{"compound": "CrAsS", "space_group": "Pmn21", "method": "r2SCAN", "magnetic moment per atom [μB/atom]": 1.00}
{"compound": "CsRb2P", "space_group": "Fm-3m, No. 225", "method": "r2SCAN", "V/N [Å3/atom]": 37.1}
{"compound": "ZrTaNi2P2", "space_group": "Pmn21, No. 31", "method": "r2SCAN", "magnetic moment per atom [μB/atom]": 0.00}
{"compound": "YRu2", "space_group": "P63/mmc", "method": "r2SCAN", "E_f [eV atom⁻¹]": -0.31}
{"compound": "Li3MnFe4O8", "space_group": "P1", "method": "r2SCAN", "mass per unit volume [g/cm³]": 3.96, "cohesion energy [eV atom⁻¹]": 4.92}
{"compound": "Fe4NiP", "space_group": "Cmcm, No. 63", "method": "r2SCAN", "magnetic moment per atom [μB/atom]": 1.78}
{"compound": "HfTi2Cr3Ge3", "space_group": "Amm2, No. 38", "method": "r2SCAN", "E_f [eV atom⁻¹]": -0.45}
{"compound": "RbCd2Bi2", "space_group": "P-3m1, No. 164", "method": "r2SCAN", "magnetic moment per atom [μB/atom]": 0.00}
{"compound": "V3O7", "space_group": "P21/m, No. 11", "method": "r²SCAN+rVV10", "bulk modulus [GPa]": 54}
{"compound": "NaLi2Sb", "space_group": "Fm-3m, No. 225", "method": "the RPA on formation and cohesion (on PBEsol's orbitals)", "formation energy in the random phase approximation [eV atom⁻¹]": -0.69, "cohesive energy E_coh from ACFDT-RPA [eV atom⁻¹]": 2.35}
{"compound": "MnO(SO4)", "space_group": "Pnma, No. 62", "method": "r²SCAN+U", "E_f [eV atom⁻¹]": -1.50}
{"compound": "LiMnCrF6", "space_group": "P42nm, No. 102", "method": "r²SCAN+U", "maximum on-site magnetic moment [Bohr magnetons]": 4.24, "magnetization [T]": 0.00, "energy of the lowest non-ferromagnetic order relative to the ferromagnetic state [meV per magnetic atom]": -1.2, "expt.": "LiMnCrF6 (phase not stated): saturation moment per atom = 0.456 μB (4.2 K)"}
{"compound": "CsNaSnSe3", "space_group": "Cmcm, No. 63", "system": "gap: HSE06, wavelength: 589, thickness: 500", "method": "r²SCAN+rVV10 with independent particles and HSE06's gap", "high-frequency dielectric constant ε_∞ in the independent-particle approximation": 4.99}
{"compound": "VMnP", "space_group": "Pnma", "method": "r2SCAN", "maximum on-site magnetic moment [Bohr magnetons]": 2.21, "magnetization [T]": 0.00, "absolute DOS spin polarization at E_F [%]": 0.0, "energy of the lowest non-ferromagnetic order relative to the ferromagnetic state [meV per magnetic atom]": -71}
{"compound": "post-perovskite CaPtO3", "method": "HSE06", "E_f [eV atom⁻¹]": -1.62}
{"compound": "anticotunnite Na2S", "method": "HSE06", "calculated band-gap energy [eV]": 3.28}
{"compound": "K2WBr6", "space_group": "Fm-3m", "method": "PBE", "V/N [Å3/atom]": 33.3}
{"compound": "Mg(ClO4)(O2)", "space_group": "F222", "method": "r2SCAN", "remark": "the magnetic order is undecided", "magnetic moment per atom [μB/atom]": 0.12}
{"compound": "LiAsTeS", "space_group": "Cm, No. 8", "method": "r²SCAN+D4", "E_f [eV atom⁻¹]": -0.57}
{"compound": "Sc2TiVSi2", "space_group": "P-4m2, No. 115", "method": "PBE", "E_f [eV atom⁻¹]": -0.66}
{"compound": "Cr3TiV2O12", "space_group": "Cm, No. 8", "method": "r²SCAN+U", "mass per unit volume [g/cm³]": 4.63, "energy relative to competing phases [meV/atom]": 35}
{"compound": "K3Co4O8", "space_group": "P4mm", "method": "r²SCAN+U", "mass per unit volume [g/cm³]": 3.52, "DOS(E_F) [per eV per atom]": 0.25}
{"compound": "CsTaTe3", "space_group": "Pna21, No. 33", "method": "PBE", "E_f [eV atom⁻¹]": -0.62}
{"compound": "CrF4", "space_group": "I41md, No. 109", "method": "r²SCAN+U", "mass per unit volume [g/cm³]": 3.56, "energy relative to competing phases [meV/atom]": 10, "expt.": "CrF4 (amorphous): density = 2.89 g/cm³"}
{"compound": "NaReO4", "space_group": "I41/amd, No. 141", "method": "HSE06", "calculated band-gap energy [eV]": 5.61}
{"compound": "Ba3Mg3Bi4", "space_group": "I-43d, No. 220", "method": "HSE06", "calculated band-gap energy [eV]": 0.80}
{"compound": "LaB3O6", "space_group": "P21", "method": "r2SCAN", "V/N [Å3/atom]": 8.9, "expt.": "LaB3O6 (C2/c): volume = 10.60 Å³/atom (diffraction)"}
{"compound": "Ce6CoBi2", "space_group": "P21/c, No. 14", "method": "r2SCAN", "E_f [eV atom⁻¹]": -0.49}
{"compound": "Li2MnZnP2", "space_group": "P4/nmm, No. 129", "method": "HSE06", "calculated minimum vertical gap between the valence and conduction bands [eV]": 1.79}
{"compound": "Ba2Ce2Th3O11", "space_group": "R-3m", "method": "r²SCAN+U", "mass per unit volume [g/cm³]": 8.00, "energy relative to competing phases [meV/atom]": 26}
{"compound": "ScPt2Cd", "space_group": "Fm-3m, No. 225", "method": "r2SCAN", "calculated band-gap energy [eV]": 0.00}
{"compound": "MgIn2Se4", "space_group": "I-42m", "method": "an optimally tuned hybrid (PBE-based, with a spin-orbit correction)", "calculated energy difference ΔE_g between the smallest direct and fundamental band gaps using the optimally tuned (OT) hybrid [eV]": 0.00}